Calculated properties

Formula & Space group & Case & Theory & Result & experimental value \\
\hline
Sc2Zr3N4 & P-3m1 & - & r2SCAN & largest atomic magnetic moment 0.11 Bohr magnetons; net magnetization 0.00 T; magnitude of the spin polarization at the Fermi level 0.00 %; ferromagnetic stabilization energy relative to the lowest competing magnetic order -27.3 meV per magnetic atom & - \\
C40 niobium disilicide & P6_222 & - & OFR2 & V/N 14.5 Å³/atom & volume = 14.60 Å³/atom (diffraction) \\
SrLaMgRuO6 & Pc & - & r2SCAN, quasi-harmonic to first order & direction-averaged linear expansion coefficient αL(300 K) computed with the r2SCAN functional 8.1 10⁻⁶/K; linear thermal expansivity α averaged from 300 K to 1000 K using the r2SCAN meta-GGA 9.6 10⁻⁶/K; thermodynamic Gruneisen parameter γth at room temperature from the r2SCAN meta-GGA 1.31; (∂P/∂T)_V at room temperature (r2SCAN) 3.50 MPa/K & - \\
MnZnBi & P2_1/m & - & r2SCAN & heat of formation 0.01 eV per atom & - \\
FeNiPt6 & P4/mmm & neutral Va_Fe & r2SCAN & vacancy-induced change in total magnetic moment -3.64 Bohr magnetons & - \\
La2Rh2Cd & P4/mbm & - & r2SCAN & magnetic moment per atom 0.00 μB/atom & - \\
Mg8In7WF40 & C2 & - & r2SCAN & mass per unit volume 4.39 g/cm3; formation energy with respect to competing phases 57 meV atom⁻¹; cohesion energy 4.48 eV per atom & - \\
Na2ZrSe3 & C2/m & - & r2SCAN+rVV10 & heat of formation -1.54 eV per atom & - \\
thiospinel NiRh2S4 & - & - & r2SCAN+rVV10 & mass per unit volume 5.84 g/cm3; formation energy with respect to competing phases 8 meV atom⁻¹; cohesion energy 4.72 eV per atom; total density of states (TDOS) at EF 0.53 per eV per atom & - \\
Mg2PdCu3 & R-3m & (01-15) surface & r2SCAN & work function φ 4.15 eV & - \\
GdYFe2O6 & Pmc21 & - & r2SCAN & V/N 11.3 Å³/atom & - \\
Sc6NiTe2 & P-62m & - & r2SCAN+rVV10 & mass per unit volume 5.03 g/cm3; formation energy with respect to competing phases -15 meV atom⁻¹; cohesion energy 4.67 eV per atom; total density of states (TDOS) at EF 1.07 per eV per atom & - \\